Calculated properties

We ran DFT-HSE06 on Bi2W4Se5S3Br3Cl3 (space group P3) and found that its calculated electronic band gap is 1.8 eV.
When PrCuS2 (space group P21/c) is calculated with DFT-HSE06 (remark: 4f levels left out), the calculated electronic band gap is 2.0 eV.
When NaInS2 (space group R-3m) is calculated with HSE06+D3, the calculated electronic band gap is 2.9 eV. In experiments on it, the band gap is 2.3 eV.
When Sr2HgTeO6 (space group P21/c) is calculated with DFT-HSE06, the calculated electronic band gap is 2.8 eV.
We ran DFT-r2SCAN on Ni8IrAl8Si2 (space group R3m) and found that its calculated electronic band gap is 0.0 eV.
We ran DFT-r2SCAN on ScMgSbTe (space group P4/mmm) and found that its calculated electronic band gap is 0.0 eV.
When Cs2K2Ge4Ta2O15 (space group C2) is calculated with DFT-HSE06, the calculated electronic band gap is 5.1 eV.
We ran DFT-r2SCAN on ScMg4NbRh4 (space group Cmmm) and found that its calculated electronic band gap is 0.0 eV.
When Ga2Si2O5 (space group Fm-3m) is calculated with DFT-HSE06, the calculated electronic band gap is 3.4 eV.
We ran DFT-r2SCAN on Zr4MoRuC2N2 (space group Pmma) and found that its calculated electronic band gap is 0.0 eV.
When Al3AsS3 (space group Pc) is calculated with DFT-HSE06, the calculated electronic band gap is 3.1 eV.
When CdSiAs2 (space group Pna21) (start: r²SCAN) is calculated with GW (G0W0@r²SCAN), the calculated electronic band gap is 1.6 eV. In the lab, CdSiAs2 (chalcopyrite, I-42d) shows a band gap of 1.6 eV (298 K).
We ran DFT-HSE06 on W2SeS3 (space group R3m) and found that its calculated electronic band gap is 1.6 eV.
We ran DFT-HSE06 on PbO (space group I4/mmm) and found that its calculated electronic band gap is 2.8 eV. In the lab, PbO (tetragonal alpha-PbO, P4/nmm) shows a band gap of 1.9 eV (optical measurement).
When Ba5Sb3 (space group P63/mcm) is calculated with DFT-HSE06, the calculated electronic band gap is 0.3 eV.
We ran HSE06+D3 on NiInSb2 (space group I-42d) and found that its calculated electronic band gap is 0.0 eV.
We ran DFT-HSE06 on ZrSiBr2F6 (space group P-421m) and found that its calculated electronic band gap is 3.3 eV.
When LaAuI2 (space group C2/m) is calculated with r²SCAN+rVV10, the calculated electronic band gap is 1.6 eV.
When SrZnO2 (space group P-4m2) is calculated with DFT-HSE06, the calculated electronic band gap is 1.2 eV. As measured, SrZnO2 (Pnma) has a band gap of 3.95 eV (nanostructure, optical absorption edge).
When Ba4MnRh4Cu (space group P2/m) is calculated with r²SCAN+rVV10, the calculated electronic band gap is 0.0 eV.
When AgSbO3 (space group Pmma) is calculated with DFT-HSE06, the calculated electronic band gap is 1.6 eV. Experiment gives AgSbO3 (phase not stated) a band gap of 2.3 eV.
When TiO2 (space group Pbcn) is calculated with DFT-HSE06, the calculated electronic band gap is 3.9 eV. In the lab, TiO2 (anatase, I41/amd) shows a band gap of 3.2 eV (bulk value).
When Cs8PdI6 (space group Fm-3m) is calculated with DFT-HSE06, the calculated electronic band gap is 1.8 eV.
We ran DFT-HSE06 on LiMg5NbO8 (space group Immm) and found that its calculated electronic band gap is 5.4 eV.
When AcTaO4 (space group Cmc21) is calculated with DFT-HSE06, the calculated electronic band gap is 4.9 eV.
We ran DFT-HSE06 on LiCuZnGeS4 (space group I-4) and found that its calculated electronic band gap is 2.7 eV.
We ran DFT-HSE06 on TiGe2O6 (space group Pmn21) and found that its calculated electronic band gap is 3.4 eV.
When W5Mo2Te14 (space group Ama2) is calculated with DFT-HSE06, the calculated electronic band gap is 1.5 eV.
When Ba8Ta16PoO23(PO4)16 (space group C2) is calculated with DFT-HSE06, the calculated electronic band gap is 2.3 eV.
We ran DFT-HSE06 on La3AlTe6 (space group Cmc21) and found that its calculated electronic band gap is 1.8 eV.
When alpha-HfNI is calculated with DFT-HSE06, the calculated electronic band gap is 2.6 eV.
We ran DFT-HSE06 on KNaTh2Mg4P4N2 (space group P4mm) and found that its calculated electronic band gap is 2.0 eV.